First-principles data

| formula | space group | case | method | remark | result | measured |
|---|---|---|---|---|---|---|
| (110) zinc-blende SnC surface | - | 10.7-Å-thick slab passivated with hydrogen | PBEsol | - | theoretical E_g^dir 1.664 eV | - |
| ScGe2SbTe5 | P3m1 | neutral Sb-on-Ge antisite (site 2 of 2), 36-atom cell, from the pure elements | LDA | doubtful | energy of formation 0.65 eV | - |
| α-quartz GeO2 | P3221 | In substituting for Ge, 11.1% In | PBE | - | net spin magnetisation per cell 1 μB; largest atomic spin magnetic moment 0.154 μB | - |
| (100) ordered W₀.₅Mo₀.₅Si₂ surface | Cmmm, orthorhombic | slab thickness = 9.1 Å | PBE | doubtful: it includes the strain energy of another functional's geometry | surface energy σ 2.20 J m-2 | - |
| (100) FeLaSi surface | P4/nmm, tetragonal | slab thickness = 12.1 Å | r2SCAN | doubtful | work function 3.10 eV | FeLaSi (P4/nmm): work function = 3.2 eV (powder) |
| (112̄0) ordered SnS₀.₅Se₀.₅ surface | R3̄m, rhombohedral | slab thickness = 6.3 Å | HSE06 | doubtful: the step to a band edge, which was taken from another method's bands, may not hold here | theoretical E_g 0.00 eV | - |
| SnGeSi₂O₈ | Pm, monoclinic | - | PBEsol | - | hole effective mass (harmonic mean over directions) 1.371 mₑ; isotropic shear modulus μ (Hill approximation) 142.8 GPa; modulus of elasticity (Hill average) 358.9 GPa; highest zone-center phonon frequency of the computed cell 874.8 1/cm; energy of mixing ΔE_mix (reference states: GeSiO₄ and SnSiO₄, both in space group Pmn21) 16.33 meV/atom; isotropic Poisson ratio (VRH) 0.257 | - |
| (110) InPdLi₂ surface | F4̄3m, cubic | slab thickness = 6.7 Å | PBEsol | - | mean NN distance 2.638 Å; vertical distance between the film's topmost and bottommost nuclei 4.606 Å; shortest interatomic distance 2.507 Å | - |
| InGa3Se2S2 | P3m1 | neutral Se vacancy (site 1 of 2), 32-atom cell, from the pure elements | vdW-DF2 | doubtful: it includes the strain energy of another functional's geometry | energy of formation 1.75 eV | - |
| hexagonal graphite (C) | - | nanosheet, 2 ML | LDA | doubtful | work function 4.52 eV | C (graphene, P63/mmc): work function = 4.5 eV (monolayer, UPS) |
| (100) ordered In₀.₈Al₀.₂P surface | Imm2, orthorhombic | slab thickness = 6.2 Å | PBE | - | E_vac − E_CBM 4.57 eV | - |
| Pt₂Pd₂Si₃Ge | Pm, monoclinic | - | LDA | - | formation energy from the elements -0.63 eV atom⁻¹ | - |
| wurtzite AlN | P63mc | neutral N vacancy, 48-atom cell, Al-rich | PET-OMat-S (machine-learned potential) | - | energy of formation 1.53 eV | - |
| Sn₂HfS₅Se | Cm, monoclinic | nanosheet, 1 layer thick | PBE+D3(BJ) | - | mean NN distance 2.581 Å; height difference Δz between the highest and lowest atoms 3.142 Å; lattice parameter a 3.669 Å; unit cell dimension b 19.17 Å | - |
| In2AlP2Sb | Imm2 | (100) surface, 10.5 Å film | PBE | - | theoretical E_g 0.70 eV | - |
| MnP | - | (100) film, about 10 Å thick, with As for the outermost P | PBEsol | - | mean NN distance 2.279 Å; height difference Δz between the highest and lowest atoms 10.14 Å; minimum distance d_min from a substitution site to any atom in the rest of the slab 2.409 Å | - |
| (112̄0) ordered GeS₀.₅Te₀.₅ surface | R3m, rhombohedral | slab thickness = 10.0 Å | PBEsol | doubtful | shortest interatomic distance 2.269 Å | - |
| (112̄0) δ-WN surface | - | slab thickness = 8.6 Å | PBE | - | surface energy σ 1.64 J m-2 | - |
| BVCGe | R3m, rhombohedral | - | PBE+D3(BJ) | - | volume 11.5 Å³ per atom | - |
| Mo₃NbCN₃ | P3m1, trigonal | Va_{N}⁰ (site 1 of 3), 32-atom supercell, elemental reference states | rev-vdW-DF2 | doubtful: it includes the strain energy of another functional's geometry | energy of formation 2.35 eV | - |
| Co2ZrSi2 | I4/mmm | (100) surface, 3.7 Å film | PBEsol | - | surface energy σ 2.65 J m-2 | - |
| (001) Cu₂Ni surface | I4/mmm, tetragonal | slab thickness = 10.6 Å | PBEsol | - | work function 4.77 eV | - |
| Mg₈Te₃SSe₄ | R3̄m, rhombohedral | - | PBEsol | - | c12 32.67 GPa; c13 33.81 GPa; c33 109.8 GPa; c44 39.76 GPa; isotropic Poisson ratio (VRH) 0.229; v_L (polycrystal) 5.048 km/s | - |
| monoclinic InSe | C2/m, monoclinic | nanosheet, 4 ML | PBE+D3(BJ) | - | E_vac − E_CBM 4.15 eV | InSe (layered, R3m): electron affinity = 4.45 eV (few layers) |
| CsRbBrI | I4/mmm | - | r2SCAN | doubtful: it includes the strain energy of another functional's geometry | energy of mixing ΔE_mix (reference states: Cs₂BrI and Rb₂BrI, both in space group P4/mmm) 8.183 meV/atom | - |
| rock-salt ZrN | Fm-3m | Ti substituting for Zr, 1 in 16 | PBEsol | - | lattice parameter a 4.535 Å; doped-site bond distance d_avg, averaged over the 6 nearest neighbours 2.222 Å; per-atom volume change ΔV/V_0 -1.150 % | - |
| Rh | - | (111)-oriented slab, thickness of about 11 Å, with substitution of the outermost Rh by Ni | PW91 | - | net magnetization 0.30 μB/atom | - |
| HfZrS3Se | P3m1 | neutral S vacancy (site 1 of 3), 24-atom cell | PBE+D3(BJ) | doubtful: the moment doesn't fit the electron count, so bands are partly filled on this k-mesh | net spin magnetisation per cell 1.125 μB; largest atomic spin magnetic moment 0.155 μB | - |
| cubic EuF₂ | - | - | PBEsol | - | largest atomic spin magnetic moment 6.662 μB | - |
| Zr₄HfC₂N₃ | Cm, monoclinic | O_{C} (next to 2 Hf and 4 Zr), sublattice concentration 1/6 | SevenNet-l3i5 (machine-learned potential) | - | energy of substitution -3.08 eV | - |
| Al₂Ga₄As₅Sb | P3m1, trigonal | Asᵢ⁰, periodic cell with 36 atoms | LDA | doubtful | net spin magnetisation per cell 0.147 μB; largest atomic spin magnetic moment 0.078 μB | - |
| SiO2 | Cc | (010) surface, 13.1 Å film | HSE06@PBE | - | VBM depth below vacuum 7.86 eV | SiO2 (amorphous): ionisation energy = 9.4 eV |